First-principles data

According to PBEsol, rocksalt NbC [Fm-3m, no. 225] (remark: without LO-TO splitting) has a highest Γ-point phonon frequency of 543 1/cm. In experiments on it, the zone-centre TO phonon is 17 THz (zone-centre optical mode, TO and LO not distinguished).

According to PBEsol, Zr2CN [R-3m, no. 166] (+1% biaxial strain in the (0001) plane) has an a of 3.296 Å, a lattice parameter c of 15.90 Å, a density of 6.942 g/cm3, a ⟨dNN⟩ of 2.316 Å, a shortest center-to-vertex distance in the N coordination polyhedron of 2.324 Å and a distance from N to its farthest first-shell neighbor of 2.324 Å.

At the r2SCAN level, CsCu2I3 (cesium copper iodide) [Cmcm, no. 63] (+0.75% biaxial strain in the (010) plane) shows a hole conductivity effective mass (directional harmonic mean) of 1.573 m₀.

According to PBEsol, Ni2BiSb (nickel bismuth antimonide) [P-6m2, no. 187] (on the lattice of Pd2BiSb) has an electronic DOS in a window of about ±0.2 eV centered on the Fermi energy of 0.744 states/eV per atom and an average band velocity magnitude at EF of 5.116 10⁵ m/s.

At the PBE level, Al7P3Sb4 [Imm2] shows a density of 3.526 g/cm3, a ⟨dNN⟩ of 2.536 Å, an a of 4.187 Å, a length of lattice vector b of 4.187 Å, a lattice parameter c of 41.30 Å and an average Al-site bond length (4 nearest neighbors) of 2.565 Å.

At the PBEsol level, CuSe (copper selenide) [F-43m, no. 216] (remark: without LO-TO splitting) shows a highest Γ-point phonon frequency of 216 1/cm. Experimentally, CuSe (hexagonal CuSe, P63/mmc) has a highest zone-centre phonon of 262 cm⁻¹ (powder, micro-Raman spectroscopy).

According to GLLB-SC, CsTlBr3 [Fm-3m] has a calculated band gap of 0.87 eV.

According to PBEsol, cubic Y2O3 [Ia-3] (+2.4% biaxial strain in the (001) plane, other dimensions held) has a strain energy per atom of 15.96 meV atom⁻¹ and an avg. in-plane stress (+ = tension) of 7.218 GPa.

At the PBE level, Pb2SnTiO6 [P4mm] shows a volume per atom of 13.8 Å³ per atom.

According to GFN1-xTB (tight binding), bronze-phase TiO2 (-1.6% biaxial strain in the (001) plane) has a volume per atom of 10.3 Å³ per atom. When unstrained TiO2 (P42/mnm) is measured, the volume is 10.39 Å³/atom (300 K, diffraction).

At the PBE+D3(BJ) level, Mo3ReS8 (molybdenum rhenium sulfide) [P-6m2, no. 187] (+3% biaxial strain in the (0001) plane) shows a volume per atom of 18.0 Å³ per atom.

At the PBEsol level, Zn2SiO4 [I-42d, no. 122] (+3.6% uniaxial strain along [001]) shows a volume per atom of 11.4 Å³ per atom. In the lab, unstrained Zn2SiO4 (R-3) shows a volume of 12.52 Å³/atom (diffraction).